Computed values

GeSSe in P3m1, no. 156 ((0001) in-plane biaxial strain of -0.8%) was studied in SevenNet-l3i5+D3(BJ) (machine-learned potential), where its volume equals 20.1 Å³/atom.
Ni$_2$PdSb$_4$Zn in P2/m, no. 10 ((100) in-plane biaxial strain of -1.5%) was studied in DFT-PBE, where its lattice constant a equals 5.391 Å, its lattice constant b equals 4.079 Å, its lattice constant c equals 7.096 Å, its density equals 8.261 g/cm³, its mean distance to the nearest neighbour equals 2.631 Å and its shortest distance from Zn to its first shell of neighbours equals 2.695 Å.
Ag$_2$CdGe in Fm$\bar{3}$m, no. 225 was studied in SCAN, where its formation energy equals 0.15 eV/atom.
Within MACE-MPA-0 (machine-learned potential), ordered W$_{0.5}$Mo$_{2.5}$CrN$_4$ in Cm, no. 8 (remark: doubtful) is found to have a shear modulus (Hill average) of 197.0 GPa, a Young's modulus (Hill average) of 509.5 GPa, a Poisson's ratio (Hill average) of 0.293, a longitudinal speed of sound in a polycrystal of 8.404 km/s, a transverse speed of sound in a polycrystal of 4.545 km/s and an elastic Debye temperature of 711.2 K.
Cs2CoSe2 in Ibam (+0.8% biaxial strain in the (100) plane) was studied in DFT-PBEsol (remark: not the ground state), where its largest spin moment on one atom equals 2.129 μB, its energy relative to the unstrained cell equals 0.559 meV/atom and its mean in-plane stress, positive in tension equals 0.334 GPa.
pyrochlore Hf$_2$Nd$_2$O$_7$ was studied in B3LYP+D3(BJ)-ATM, where its theoretical band gap equals 5.21 eV. When Hf2Nd2O7 (Fd-3m) is measured, the band gap is 5.0 eV (single crystal, ultraviolet absorption).
YScInN3 in P-3m1 (P-3m1 order with 33% unlike pairs) was studied in DFT-PBE, where its formation energy equals -1.08 eV/atom.
Within DFT-PBE, Lu$_3$Te$_4$Zr in Pm$\bar{3}$m, no. 221 is found to have a density of states within about 0.2 eV of the Fermi level of 0.841 states/eV per atom.
ZrGe2N4 in R3m (+3% uniaxial strain along [0001]) was studied in WC, where its theoretical smallest direct gap equals 0.678 eV.
CHf in P6$_3$/mmc, no. 194 was studied in DFT-PBEsol, where its density of states within about 0.2 eV of the Fermi level equals 0.091 states/eV per atom.
Within GFN1-xTB (tight binding), ordered GaSb$_{0.25}$As$_{0.75}$ in P$\bar{4}$3m, no. 215 is found to have a volume of 25.3 Å³/atom.
Au5PdSn2 in Pmm2 was studied in DFT-r2SCAN, where its formation energy equals -0.10 eV/atom.
Within SevenNet-l3i5 (machine-learned potential), NbMoCN in P3m1 (P3m1 order with 62% unlike pairs) is found to have a shear modulus (Hill average) of 104.5 GPa, a Young's modulus (Hill average) of 280.9 GPa, an elastic constant C11 of 436.6 GPa, an elastic constant C12 of 247.5 GPa, an elastic constant C13 of 230.1 GPa and an elastic constant C33 of 407.5 GPa.
Within DFT-PBEsol, ordered Ga$_{0.5}$Al$_{0.5}$As$_{0.5}$P$_{1.5}$ in P3m1, no. 156 is found to have a bulk modulus of 68 GPa.
Within PET-OMat-S+D3(BJ) (machine-learned potential), ordered SnS$_{1.75}$Se$_{0.25}$ in P3m1, no. 156 is found to have a shear modulus (Hill average) of 22.56 GPa, a Young's modulus (Hill average) of 56.05 GPa, an elastic constant C11 of 125.8 GPa, an elastic constant C12 of 36.07 GPa, an elastic constant C13 of 10.66 GPa and an elastic constant C33 of 33.71 GPa.
Al$_{10}$NbW in R$\bar{3}$, no. 148 was studied in PET-OMAD-S (machine-learned potential), where its volume equals 15.5 Å³/atom.